Ca3TeSeS [Imm2, no. 44] by r2SCAN+rVV10 => net magnetic moment μ 0.00 Bohr magnetons per atom
In9Se8 (indium selenide) [P-6m2, no. 187] by r2SCAN+rVV10 => average volume per atom 32.9 Å3/atom
Na2Pt8P [Amm2] by DFT (r2SCAN) => formation energy per atom -0.33 eV/atom
intermetallic Nb6PdZn [Pm-3, no. 200] by r2SCAN+rVV10 => average volume per atom 17.1 Å3/atom
Nb9Ta3Ga2Sc9CoO48 [P1, no. 1] by hybrid DFT (HSE06) => calculated band gap 3.20 eV
CsMgHfF7 (cesium magnesium hafnium fluoride) [Cmcm, no. 63] by hybrid DFT (HSE06) => calculated band gap 9.04 eV
TiAl2Si [I-4m2] by DFT (r2SCAN) => compression modulus 127 GPa
orthorhombic CZSiS by hybrid DFT (HSE06) => formation energy per atom -0.70 eV/atom
MgSnTe2 (magnesium tin telluride) [R-3m, no. 166] by r2SCAN+rVV10 => average volume per atom 29.2 Å3/atom
Ga2Ge2O7 [P21/c] by DFT (r2SCAN) => effective electron mass mn* in the direction of lowest mass 0.31 m0, electron effective mass in the heaviest direction 0.33 m0, CB to CB+1 separation ΔE at the CBM k-point 2.52 eV, smallest splitting between the lowest and next conduction bands near the conduction band minimum 2.16 eV, absolute CBM offset between spin channels 0.00 eV, hole effective mass in the lightest direction 1.33 m0
Gd2IrTe (gadolinium iridium telluride) [P21/m, no. 11] by r2SCAN+rVV10 => theoretical density 10.02 g/cm³, cohesion energy 5.82 eV/atom, electronic density of states at the Fermi level N(EF) 0.435 per eV per atom
rock-salt strontium sulphide by r2SCAN+rVV10 => theoretical density 3.65 g/cm³, E_compound − E_competing phases -387 meV/atom, cohesion energy 5.00 eV/atom; vs lab value: density 3.7 g/cm³ (NaCl type), cohesive energy 910 kJ/mol (heats of formation)
TaAlB4 (tantalum aluminum boride) [P6/mmm, no. 191], neutral vacant aluminum site, Al-rich chemical potentials by DFT (r2SCAN) => E_f -0.52 eV
In4SnTe4 (indium tin telluride) [Pa-3, no. 205] by r2SCAN+rVV10 => net magnetic moment μ 0.00 Bohr magnetons per atom
TlScHf2N2 (thallium scandium hafnium nitride) [P63/mmc, no. 194] by DFT (LDA) => theoretical density 12.16 g/cm³, E_compound − E_competing phases 14 meV/atom, electronic density of states at the Fermi level N(EF) 0.37 per eV per atom
PaTi30C31 (protactinium titanium carbide) [R-3, no. 148] by DFT (r2SCAN) => average volume per atom 10.4 Å3/atom
CaLu2O4 (calcium lutetium oxide) [Cmcm, no. 63] by a hybrid's calculation of manganese's light (HSE06 ΔSCF on r2SCAN+U's structure, scaled to measurement) => emission energy Eem of Mn²⁺ 1.68 eV
AgBeAuO4 (silver beryllium gold oxide) [Cmme, no. 67] by DD-r2SCANH with spin-orbit coupling => calculated band gap 1.37 eV
Bi5Ti2Ta15Nb2O54 [P1], (201) surface by DFT (r2SCAN) (remark: perhaps lowered by a distortion) => surface energy σ 0.93 J/m2
ordered Cs0.5Rb0.5GdO2 [Pmmn, no. 59] by DFT (r2SCAN) => compression modulus 82 GPa
intermetallic Ba5Bi3 [P63/mcm, no. 193], face: (0 0 1) by a learned potential, on slabs that it relaxed and DFT didn't => average surface energy of the equilibrium crystal shape from slabs relaxed with a machine-learned potential rather than DFT 0.54 J/m2, Wulff area fraction of the main facet family from slabs relaxed with a machine-learning potential but not with DFT 24 %, equilibrium crystal shape (ECS) flatness (slabs relaxed by ML potential, not DFT) 1.24, elongation of the Wulff polyhedron based on surface slabs relaxed by a machine-learned force field instead of DFT 1, Wulff shape sphericity (MLIP-relaxed slabs, no DFT relaxation) 0.97, area fraction of {001} facets in the Wulff shape (MLIP-relaxed slabs, no DFT relaxation) 15 %
NaSr3SiS3 [I-43m] by DFT (r2SCAN) => compression modulus 42 GPa
Zr28Ti8In9Pb4C20Bi7Te [Cm] by DFT (r2SCAN) => average volume per atom 19.2 Å3/atom
(001) Sr4As2O surface [P4/nmm, no. 129] by DFT (r2SCAN) => surface energy σ 0.51 J/m2